Task: estimate the PET-MAD-S 1.6 (machine-learned potential) result for AlAuHf [P-6m2].
Answer: formation energy -0.58 eV per atom

Task: estimate the r2SCAN result for Mn2CoGa [F-43m] (+1.2% biaxial strain in the (001) plane).
Answer: net magnetic moment 2.00 μB per atom
Experiment gives unstrained Mn2CoGa (F-43m) a saturation moment per atom of 0.525 μB (5 K, magnetometry).

Task: estimate the HSE06 result for AgAl3Si2Y3 [P-62m].
Answer: lowest optical phonon at the zone centre (negative if imaginary) 105.4 cm⁻¹

Task: estimate the MS2 result for ScHfRh2 [Fm-3m].
Answer: density of states within about 0.2 eV of the Fermi level 0.780 states/eV per atom and mean Fermi velocity 4.597 10⁵ m/s